Simulation summary

1. Cs4CrS4 (space group P-421c): PBE atomic volume 38.5 Å3/atom
2. SrThTa2O8 (space group P2): r2SCAN atomic volume 13.5 Å3/atom
3. ScTh2PS4 (space group Pmc21): r2SCAN atomic volume 22.1 Å3/atom
4. manganese phosphide (space group P63/mmc): r2SCAN atomic volume 14.1 Å3/atom [lab value: MnP (Pnma): volume 12.34 Å³/atom (diffraction)]
5. Li5Fe3N4 (space group Cmmm): r2SCAN atomic volume 9.9 Å3/atom
6. NaLuO2 (space group P63/mmc): r2SCAN atomic volume 13.3 Å3/atom
7. NaGaH2 (space group Cmcm): r2SCAN atomic volume 14.3 Å3/atom
8. K2BeF4 (space group Fd-3m): r2SCAN atomic volume 14.5 Å3/atom [lab value: K2BeF4 (Pnma): volume 14.41 Å³/atom (diffraction)]
9. LaHf3N5 (space group Cmcm): PBE atomic volume 13.3 Å3/atom
10. Tl2Hg3Se3S (space group P-1): HSE06+D3 atomic volume 26.1 Å3/atom
11. AuSbTe (space group P63mc), no spin: r2SCAN+rVV10 atomic volume 25.5 Å3/atom
12. sodium ferrate (space group Fd-3m): r2SCAN+U atomic volume 12.2 Å3/atom
13. Sr2RhGa3 (space group P6/mmm): r2SCAN atomic volume 25.0 Å3/atom
14. KNaPtAs2 (space group Cmcm): r2SCAN atomic volume 24.6 Å3/atom
15. orthorhombic antimony selenide (space group Pnma): r2SCAN+D4 atomic volume 28.1 Å3/atom [lab value: volume 27.09 Å³/atom (diffraction)]
16. Na2AuSb (space group Cmcm): PBE atomic volume 26.4 Å3/atom [lab value: volume 25.62 Å³/atom (diffraction)]
17. Zn2Ni3RuO8 (space group R-3m): r2SCAN atomic volume 10.3 Å3/atom
18. MnO(OH) (space group P1): r2SCAN+U atomic volume 8.6 Å3/atom [lab value: MnO(OH) (Pnma): volume 8.72 Å³/atom (diffraction)]
19. K2NiP2 (space group Cmcm): r2SCAN atomic volume 23.0 Å3/atom [lab value: volume 24.76 Å³/atom (diffraction)]
20. half-Heusler TiIrSb: r2SCAN atomic volume 19.3 Å3/atom
21. Fe3SbAs2O12 (space group I41md): r2SCAN+U atomic volume 10.2 Å3/atom
22. Tl3SeF (space group P21/m): r2SCAN atomic volume 28.6 Å3/atom
23. SrSnSe2 (space group P21/c): r2SCAN+rVV10 atomic volume 29.3 Å3/atom
24. PuSnAsP (space group P4/nmm): PBE atomic volume 24.1 Å3/atom